Sn2S3Te, niobium atom occupying a tin lattice site (next to 4 S and 2 Te) in a sheet, 1 in every 12 substituted by r2SCAN meta-GGA => cell length a 7.576 Å, b-axis lattice constant 13.10 Å, thickness between the outermost atoms 3.758 Å, doped-site bond distance d_avg, averaged over the 6 nearest neighbours 2.603 Å, ΔA_atom/A_atom 0.201 %
monoclinic gallium sesquiselenide by HSE06 hybrid DFT => cell length a 6.745 Å, b-axis lattice constant 11.87 Å, length of lattice vector c 6.705 Å; vs lab value: a = 6.66 Å (diffraction structure determination, on the paper's own axes)
W8Mo (I4/mmm) by r2SCAN meta-GGA => cell length a 9.496 Å, length of lattice vector c 3.170 Å, D_calc 18.20 g/cm³, avg. NN distance rNN 2.742 Å, shortest interatomic distance 2.741 Å
tantalum niobium rhenium sulfide TaNb2ReS8 (Imm2), phosphorus atom occupying a sulfur lattice site (site 3 of 4), 1 in every 16 substituted by r2SCAN+D3(BJ) => cell length a 3.273 Å, b-axis lattice constant 23.96 Å, length of lattice vector c 5.669 Å, doped-site bond distance d_avg, averaged over the 3 nearest neighbours 2.450 Å, volume change per atom -0.600 %
Ta4MoS3Se7 (Cm), chlorine atom occupying a sulfur lattice site (site 1 of 3), 1 in every 9 substituted by r2SCAN+D3(BJ) => cell length a 5.850 Å, b-axis lattice constant 3.378 Å, length of lattice vector c 31.76 Å, doped-site bond distance d_avg, averaged over the 3 nearest neighbours 2.573 Å, volume change per atom 0.077 %
TiW3N4 (Imm2) by r2SCAN meta-GGA => cell length a 2.859 Å, b-axis lattice constant 11.29 Å, length of lattice vector c 4.951 Å
barium calcium uranium oxide Ba2CaUO6 (P21/c) by HSE06 hybrid DFT => cell length a 6.144 Å, b-axis lattice constant 6.130 Å, length of lattice vector c 10.60 Å, D_calc 6.613 g/cm³, avg. NN distance rNN 2.219 Å, cell angle beta (conventional cell) 125.3 degrees; vs lab value: a = 6.162, b = 6.118 Å (powder, 298 K, synchrotron X-ray and neutron Rietveld refinement in P21/n, on the paper's own axes)
In4N2PSb (Cm) by DFT (PBEsol) => cell length a 6.669 Å, b-axis lattice constant 3.867 Å, length of lattice vector c 13.67 Å, D_calc 6.112 g/cm³, avg. NN distance rNN 2.332 Å, mean nearest-neighbour (NN) distance of antimony for a coordination number of 4 2.795 Å